HSE06 hybrid DFT run on RbSnP (space group R3m) finished: computed lowest direct bandgap = 1.256 eV, harmonic average of the effective mass of holes over crystal directions = 0.385 mₑ
DFT (PBEsol) run on SrZrO3 (space group Pnma), +6.75% shear strain between [010] and [100] finished: computed lowest direct bandgap = 3.538 eV
HSE06+D3(BJ) run on SbSeI (antimony selenide iodide) (space group P3m1) finished: computed lowest direct bandgap = 1.579 eV
HSE06 hybrid DFT run on Sr2PtO4 (space group Cmmm), on the lattice of Ca2PtO4 finished: computed lowest direct bandgap = 2.847 eV
GW (G0W0@r2SCAN) run on InAlB2As4 (space group Pmm2), constrained to the InAlB2P4 lattice finished: computed lowest direct bandgap = 0.776 eV
r2SCAN meta-GGA run on SnSi3 (space group Pmmn), -4.5% uniaxial strain along [010], other dimensions held finished: computed lowest direct bandgap = 0.311 eV
PBEsol+D3(BJ) run on Be2Sn2P3Sb (space group C2) finished: computed lowest direct bandgap = 0.487 eV
DD-RSH-CAM run on ZnSiN2 (zinc silicon nitride) (space group I-42d), at 3 GPa finished: computed lowest direct bandgap = 5.561 eV
HSE06 hybrid DFT run on Mg2Zn3Se3Te2 (space group R3m) finished: computed lowest direct bandgap = 1.716 eV
HISS run on Zn2SnSiAs4 (space group I-42m) finished: computed lowest direct bandgap = 1.159 eV, harmonic average of the effective mass of holes over crystal directions = 0.173 mₑ
optB88-vdW run on Ba2MgCdZn2Se6 (space group C2/m), (010) biaxial strain, ε = +1.6% finished: computed lowest direct bandgap = 1.881 eV
HISS+SOC run on InAl2GaAs2Sb2 (space group Pm) finished: computed lowest direct bandgap = 0.887 eV
rev-vdW-DF2 run on Sr4BiTeSBr (space group I-4m2) finished: computed lowest direct bandgap = 1.292 eV
TASK run on Ge2Sb2Se5 (space group R3m) finished: computed lowest direct bandgap = 0.317 eV
sX-LDA run on MgZn2N2 (space group P-3m1), (0001) biaxial strain, ε = -1% finished: computed lowest direct bandgap = 1.211 eV
DFT (PBEsol) run on CuNbO3 (space group C2/m), +2.4% (001) biaxial strain, out-of-plane dimension fixed finished: computed lowest direct bandgap = 1.042 eV [measured: unstrained CuNbO3 (C2/m): smallest direct gap 2.09 eV (powder, diffuse reflectance)]
HSE06 hybrid DFT run on MgZn3S3Se (space group Amm2), -2% biaxial strain in the (001) plane finished: computed lowest direct bandgap = 3.074 eV
MN12-SX run on LiSr2NS (space group P4/mmm) finished: computed lowest direct bandgap = 1.290 eV
HSE06 hybrid DFT run on CsAgS (space group P63/mmc), constrained to the RbAgS lattice finished: computed lowest direct bandgap = 1.795 eV
HSE06 hybrid DFT run on MgBi2O6 (space group P-31m) finished: computed lowest direct bandgap = 2.160 eV [measured: MgBi2O6 (P42/mnm): optical gap 1.8 eV (diffuse reflectance)]
HSE06 hybrid DFT run on MgAg2ZrSe4 (space group I-42m) finished: computed lowest direct bandgap = 2.568 eV, harmonic average of the effective mass of holes over crystal directions = 1.431 mₑ
DFT (PBEsol) run on RbK2Br3 (space group P-3m1), constrained to the RbK2I3 lattice finished: computed lowest direct bandgap = 3.863 eV
GW (G0W0@PBEsol) run on Zn5SSe4 (space group R3m) finished: computed lowest direct bandgap = 2.459 eV [measured: ZnS0.2Se0.8 (P63mc): band gap 2.84 eV (nanostructure, UV-vis absorption edge)]
optB86b-vdW+U run on ZnTe (zinc telluride) (space group R3m) finished: computed lowest direct bandgap = 1.484 eV [measured: ZnTe (cubic, F-43m): band gap 2.26 eV (300 K)]